Simulation summary

YScIn2N4 in Cm by r²SCAN -> cell parameter a 11.00 angstrom, b 3.328 angstrom, lattice parameter c 5.710 angstrom, conventional unit cell angle β 99.33 deg
In3Ga2AsSb4 in R3m by LDA -> formation enthalpy -0.1 eV atom⁻¹
YInAlN3 in P3m1, titanium dopant on an aluminum site (Ti_Al), 1 in 9 by PBE0+D3(BJ) (remark: doubtful) -> cell spin magnetic moment 1 Bohr magnetons, largest local spin magnetic moment μ_spin 0.638 Bohr magnetons
BeCl2 in P-3m1, sheet, 3 layers by rev-vdW-DF2 -> ionisation energy 7.8 eV
MoPt2-type VPt2 in Immm, (010) surface, 3.8 Å film by PBEsol -> surface energy per unit area 3.0 J/m2
L12 Pt3Cd, (111) surface, 6.9 Å film by r²SCAN -> surface energy per unit area 1.4 J/m2
Sn4GeSeTe4 in Cm by PBEsol -> computed electronic gap between occupied and empty levels 0.168 eV
Co in Fd-3m, (111) surface, 13.2 Å film by PBE -> magnetic moment 1.7 μ_B/atom
Sr2HfZrO6 in P4/mmm by PBE+D3(BJ) -> bulk modulus B 161 GPa
ordered Ga0.4In0.6As in R3m, (11-20) surface, 4.2 Å film by PBEsol -> ionisation energy 5.2 eV
ordered Si1.5Ge0.5C in Imm2, (100) surface, 9.6 Å film by LDA (remark: doubtful: it includes the strain energy of another functional's geometry) -> surface energy per unit area 1.6 J/m2
Hf2TiVO8 in Pm, chlorine dopant on an oxygen site (Cl_O) (site 3 of 8), 1 in 16 by HSE06 (remark: doubtful) -> computed width of the largest electronic gap close to EF 2.182 eV
Hf3C2N in Immm by PET-OMAD-S (machine-learned potential) (remark: without LO-TO splitting) -> highest phonon wavenumber at q = 0 (without LO–TO splitting) 641 1/cm
ordered Ge0.5Si0.5O2 in P21, nitrogen dopant on an oxygen site (N_O) (site 1 of 4), 1 in 16 by MACE-MPA-0+D3(BJ) (machine-learned potential) -> substitutional energy 4.8 eV
CoNiB2 in Amm2, neutral nickel monovacancy (V_Ni), 24-atom cell by PBEsol -> electronic density of states near the Fermi level (within about 0.4 eV) 0.500 states/eV per atom
Si3CGe2 in Imm2 by GFN1-xTB (tight binding) -> electronic density of states near the Fermi level (within about 0.4 eV) 0.073 states/eV per atom
ZrVCoSi2 in I-4m2 by r²SCAN -> electronic density of states near the Fermi level (within about 0.4 eV) 0.534 states/eV per atom, spin polarization ratio near the Fermi energy 32.42 %, largest local spin magnetic moment μ_spin 1.207 Bohr magnetons
NiAgAl2 in R3m, (11-20) surface, 4.3 Å film by PBE -> mean distance to the closest neighbouring atom 2.532 angstrom, extent of the slab's atomic coordinates along the surface normal 2.960 angstrom, minimum distance between any two atoms 2.335 angstrom
ordered Ge0.8Si0.2 in C2/m, (100) surface, 11.6 Å film, hydrogen-capped by PBE -> nucleus-to-nucleus film thickness excluding hydrogen atoms 10.44 angstrom, d_min (non-H atoms only) 2.367 angstrom
monoclinic ZrO2, (010) surface, 10.4 Å film by HSE06@PBE -> computed Eg (direct) 3.474 eV; vs experimental value: bulk ZrO2 (monoclinic, P21/c): smallest direct gap = 5.3 eV (electron energy loss spectroscopy)
Ga2NP in P3m1, carbon dopant on a nitrogen site (C_N), 25% C by r²SCAN+D3(BJ) -> electronic density of states near the Fermi level (within about 0.4 eV) 0.106 states/eV per atom
PtO2 in P63mc, sheet, 4 layers by vdW-DF-cx (remark: doubtful) -> electron affinity (EA) 5.6 eV
C15 NbCr2 in Fd-3m, molybdenum dopant on a chromium site (Mo_Cr), 1 in 16 by LDA (remark: doubtful: it includes the strain energy of another functional's geometry) -> substitutional energy 0.3 eV
corundum V2O3 in R-3c by PBE -> electronic density of states near the Fermi level (within about 0.4 eV) 0.483 states/eV per atom, spin polarization ratio near the Fermi energy 32.72 %, largest local spin magnetic moment μ_spin 1.039 Bohr magnetons; vs experimental value: ordered moment = 1.2 μB (for V)